DFT results

delta-Al3Ni2, at a pressure of 4 GPa by GGA-PBEsol -> electrical resistivity at 300 K 4.8 μΩ cm
BaMg2Sb2 (#164), at the lattice parameters of BaMg2Bi2 by LDA -> C33 62.70 GPa, C44 27.17 GPa, Poisson's ratio (Hill) 0.200, aggregate compressional wave velocity VP 3.895 km s⁻¹, vt (polycrystal) 2.385 km s⁻¹, θD from the mean sound velocity 246.0 K
A15 Nb3Sn (Pm-3n), +0.5% biaxial strain in the (001) plane by PET-OMAD-S (machine-learned potential) -> average volume per atom 18.3 A^3/atom [measured: unstrained Nb3Sn (Pm-3n): volume = 18.64 Å³/atom (diffraction)]
face-centered cubic Pt, +3% equibiaxial strain in (001), other strain components zero by LDA -> D(E) averaged from about 0.2 eV below to about 0.2 eV above EF 1.937 states/eV per atom, mean Fermi velocity ⟨vF⟩ 3.949 10⁵ m/s, polarization-averaged intraband plasma energy 8.354 eV, bare in-plane plasma frequency ωp,ab 8.339 eV, ħω_p,c 8.383 eV, bulk resistivity × MFP, directional mean 3.626 10⁻¹⁶ Ω m² [measured: unstrained Pt (Fm-3m): plasma energy = 5.15 eV (Drude fit by eye to infrared optical constants), plasma energy = 5.1 eV; unstrained Pt (fcc, Fm-3m): plasma energy = 5.15 eV (optical)]
rock-salt RbI (Fm-3m), at 2 GPa by LDA -> C44 1.31 GPa, Poisson's ratio (Hill) 0.365 [measured: RbI (Fm-3m) at ambient pressure: C44 = 2.8 GPa (295 K); RbI (NaCl structure, Fm-3m) at ambient pressure: Poisson's ratio = 0.304 (polycrystal, 298 K, Voigt-Reuss-Hill average of single-crystal constants, from single-crystal elastic constants)]
ScAu2 (I4/mmm) by GGA-PBEsol -> average volume per atom 17.8 A^3/atom
Ga3BP4 (#215) by PET-MAD-S 1.6 (machine-learned potential) -> incompressibility 95 GPa
hexagonal La2O2S, under biaxial strain of +4.5% in the (0001) plane by GGA-PBEsol -> theoretical minimum direct band gap 3.329 eV
antifluorite Na2Te, -2.4% equibiaxial strain in (001), other strain components zero by WC -> theoretical band-gap energy 2.21 eV
γ-TiAl (P4/mmm), +3% biaxial strain in the (001) plane, other dimensions held by GGA-PBE -> ρ0λ within the basal plane 8.671 10⁻¹⁶ Ω m², ρλ product along [001] 10.87 10⁻¹⁶ Ω m², strain energy Es 22.16 meV/atom, average of the two in-plane principal stresses (tension taken as positive) 6.808 GPa
BeZnSe2 (#160), under biaxial strain of +0.5% in the (0001) plane by GGA-PBEsol -> theoretical minimum direct band gap 2.227 eV
YGaN2 (#156), -2.25% equibiaxial strain in (11-20), other strain components zero by LDA -> average electron effective mass 0.17 mₑ